## NbWS2Se2 (P-6m2)
HSE06+D3(BJ) results
formation enthalpy: -0.9 eV per atom

## Sr2PBr (I41/amd)
DFT-PBEsol results
formation enthalpy: -1.6 eV per atom

## PdPt7 (Fm-3m)
hybrid DFT (HSE06) results
formation enthalpy: 0.0 eV per atom

## Hg3ZnS2Te2 (Pmm2)
PBEsol+D3(BJ) results
remark: doubtful: it includes the strain energy of another functional's geometry
formation enthalpy: -0.2 eV per atom

## AlAuV4C2 (P-6m2)
optB86b-vdW results
formation enthalpy: -0.5 eV per atom

## ZnPd3Mg2 (P4/mmm)
optB88-vdW results
formation enthalpy: -0.7 eV per atom

## Tl2Zn5S8 (I-4m2)
DFT (r2SCAN) results
formation enthalpy: -0.7 eV per atom

## GaSrSi (Pmmm)
r²SCAN+SOC results
formation enthalpy: -0.6 eV per atom

## WPt2 (Cmcm)
DFT (r2SCAN) results
formation enthalpy: -0.3 eV per atom

## Al3Au4 (I4/mmm)
hybrid DFT (HSE06) results
formation enthalpy: -0.4 eV per atom

## In2Sr3O5Se (P4/mmm)
DFT (r2SCAN) results
formation enthalpy: -2.3 eV per atom

## CoSc2 (I4/mcm)
DFT-PBEsol results
formation enthalpy: -0.3 eV per atom
measured: formation enthalpy = -80.2 kJ/mol (give or take 0.02, by direct synthesis calorimetry)